ReSSe (space group P-6m2, hexagonal) by PBE+D3(BJ) → formation energy -0.23 eV/atom
cristobalite-type BAsO4, +2% biaxial strain in the (110) plane by LDA → volume 11.3 Å³/atom [measured: unstrained BAsO4 (I-4): volume 11.26 Å³/atom (diffraction)]
SiC7 (space group P-6m2, hexagonal) by PBE+D3(BJ) → computed band gap 0.00 eV
MgCd2HgTe4 (space group Cm, monoclinic), +1.2% uniaxial strain along [001] by PBE+D3(BJ) → electron effective mass 0.07 m_e
HfTaSi (space group Pnma) by GGA-PBEsol → lattice constant a 6.915 Å, lattice constant b 3.571 Å, lattice constant c 8.363 Å, density 12.46 g/cm³, mean distance to the nearest neighbour 2.628 Å
Nb2Zr2C3N (space group R-3m, rhombohedral), on the lattice of Hf2Zr2C3N by GGA-PBEsol → computed band gap 0.00 eV
Mg3ZnO4 (space group Pm-3m, cubic) by GGA-PBE → bulk modulus 156 GPa
Nb3Al5 (space group Pmmm, orthorhombic) by MACE-MPA-0 (machine-learned potential) → shear modulus (Hill average) 68.58 GPa, Young's modulus (Hill average) 179.3 GPa, Poisson's ratio (Hill average) 0.307, longitudinal speed of sound in a polycrystal 6.862 km/s, transverse speed of sound in a polycrystal 3.620 km/s, elastic Debye temperature 474.2 K
KAlNb2O6 (space group P4/mmm, tetragonal) by r²SCAN → volume 12.8 Å³/atom
VW (space group Cmmm, orthorhombic), -4.5% biaxial strain in the (001) plane by GGA-PBE → density of states within about 0.2 eV of the Fermi level 0.790 states/eV per atom, mean Fermi velocity 5.548 10⁵ m/s, energy relative to the unstrained cell 75.95 meV/atom, mean in-plane stress, positive in tension -19.89 GPa
GaAl3N4 (space group Pm, monoclinic) by GGA-PBEsol → lowest optical phonon at the zone centre (negative if imaginary) 171.1 cm⁻¹, mean electronic relative permittivity 4.861, long-wavelength refractive index (mean over directions) 2.205
La3YMn4Si4 (space group P4mm, tetragonal) by GGA-PBE → volume 20.4 Å³/atom
Cs2Au2Br3Cl3 (space group Fmm2, orthorhombic), -3.6% biaxial strain in the (100) plane by GGA-PBE → volume 33.5 Å³/atom
Nb2MoRu9 (space group P4/mmm, tetragonal), -4.5% biaxial strain in the (110) plane, other dimensions held by GGA-PBE → density of states within about 0.4 eV of the Fermi level 0.940 states/eV per atom, energy relative to the unstrained cell 142.9 meV/atom, mean in-plane stress, positive in tension -38.72 GPa
Pt2Hg2O7 (space group Fd-3m, cubic), -1% uniaxial strain along [001] by GGA-PBE → energy relative to the unstrained cell 0.745 meV/atom, uniaxial stress, positive in tension -1.742 GPa
2H-WSe2 by MACE-MPA-0+D3(BJ) (machine-learned potential) → volume 20.6 Å³/atom [measured: volume 20.26 Å³/atom (diffraction)]
Co3PdGeSi3 (space group Pm, monoclinic) by GGA-PBEsol → volume 12.5 Å³/atom
Eu2SnP2 (space group Ibam, orthorhombic) by PBE+U → formation energy -0.64 eV/atom
TaV3O8 (space group Cmmm, orthorhombic), -0.8% biaxial strain in the (100) plane by GGA-PBEsol → largest spin moment on one atom 1.360 μB, energy relative to the unstrained cell 2.724 meV/atom, mean in-plane stress, positive in tension -5.093 GPa
HfMnPb2Si2 (space group C2/m, monoclinic) by GGA-PBEsol → mean distance from the Hf site to its 10 nearest neighbours 2.893 Å
Ti2NbVO8 (space group Pmmm, orthorhombic) by LDA (remark: doubtful: it includes the strain energy of another functional's geometry) → formation energy -3.10 eV/atom
B1 InN, -0.75% uniaxial strain along [001] by r²SCAN → lowest optical phonon at the zone centre (negative if imaginary) 273.2 cm⁻¹
K (space group Im-3m) by GGA-PBE → density 0.882 g/cm³ [measured: density 860 kg/m³ (at STP)]
MoAg (space group R-3m) by PW91 → formation energy 0.50 eV/atom
MgGeTi2O6 (space group R3, rhombohedral) by TPSS (remark: doubtful) → electron effective mass 2.44 m_e
kesterite-type Cu2ZnSnSe4, +1% uniaxial strain along [110] by PET-OMAD-S (machine-learned potential) → volume 22.7 Å³/atom [measured: unstrained Cu2ZnSnSe4 (I-42m): volume 22.93 Å³/atom (diffraction)]
TlBiI4 (space group Cmmm, orthorhombic) by GW (G₀W₀@PBE) → computed band gap 1.64 eV
Mn2CoNiSb2 (space group R3m, rhombohedral) by GGA-PBE → lattice constant a 4.135 Å, lattice constant c 20.35 Å, density 7.785 g/cm³, mean distance to the nearest neighbour 2.525 Å, shortest distance from Ni to its first shell of neighbours 2.540 Å, longest distance from Ni to its first shell of neighbours 2.571 Å
BaLaFe2O6 (space group Fm-3m, cubic), -2% uniaxial strain along [111] by GGA-PBEsol → lattice constant a 7.673 Å, density 7.117 g/cm³, mean distance to the nearest neighbour 2.072 Å, shortest distance from La to its first shell of neighbours 2.690 Å, longest distance from La to its first shell of neighbours 2.735 Å, mean transverse strain 0.501 %
FePt (space group Pm-3m, cubic) by GGA-PBEsol (remark: not the ground state) → density of states within about 0.2 eV of the Fermi level 1.394 states/eV per atom, mean Fermi velocity 3.166 10⁵ m/s, spin polarisation near the Fermi level -81.81 %, elastic constant C11 119.8 GPa, elastic constant C12 265.1 GPa, elastic constant C44 98.71 GPa
L12 Mg3In by SevenNet-0 (machine-learned potential) → volume 22.8 Å³/atom
Si3N4 (space group P63/m, hexagonal), at 15 GPa, started as P63/m by GFN1-xTB (tight binding) → volume 10.6 Å³/atom [measured: Si3N4 (P63/m) at ambient pressure: volume 10.39 Å³/atom (200 K, diffraction)]